| crystal | symmetry | case | experimental value | theory | remark | result |
|---|---|---|---|---|---|---|
| BeZn2SeTe2 | P63mc | - | - | DFT (r2SCAN) | - | theoretical density 5.324 g cm⁻³; average distance from each atom to its closest neighbor 2.442 Å; a-axis lattice constant 4.103 Å; c lattice constant 20.28 Å; mean first-shell distance ⟨R⟩ for the Se site 2.241 Å |
| In5Al2P4As3 | R3m | - | - | DFT-PBEsol | - | elastic constant C13 37.34 GPa; elastic constant C33 126.1 GPa; elastic constant C44 28.48 GPa; Hill-averaged Poisson ratio 0.288; empirical-model Hv 4.934 GPa; longitudinal sound velocity vl (polycrystalline) 4.868 km s⁻¹ |
| C15 TiCr₂ | - | [001], [110] shear strain component = +1.12% | - | DFT (r2SCAN) | without LO-TO splitting | highest optical phonon frequency at Γ 411 cm^-1 |
| CuAl₂AsSe₂ | #119 | - | - | DFT (r2SCAN) | - | calculated E_gap 1.2 eV |
| cubic antiperovskite Sr₃SiO | - | - | Sr3SiO (Pnma): band gap = 0.84 eV (powder, diffuse reflectance) | hybrid DFT (HSE06) | - | calculated E_gap 0.3 eV |
| fergusonite LuTaO₄ | #15 | ε_biax = -1.6% in the (001) plane | - | r2SCAN+SOC | - | strain energy Es 5.260 meV per atom; average in-plane stress (σxx + σyy)/2 (tensile > 0) -4.580 GPa |
| Y2SiMoO8 | I-4 | - | - | CHGNet 0.3.0+D3(BJ) (machine-learned potential) | doubtful: the cell is unstable against strain in DFT | elastic constant C44 25.61 GPa; Hill-averaged Poisson ratio 0.393; longitudinal sound velocity vl (polycrystalline) 6.587 km s⁻¹; transverse sound velocity vt of the polycrystalline aggregate 2.767 km s⁻¹; Debye temperature from elastic wave velocities 409.9 K |
| HfZr₂Co₃Zn₃In₃ | #44 | - | - | AM05 | doubtful: it includes the strain energy of another functional's geometry | formation enthalpy -0.2 eV atom⁻¹ |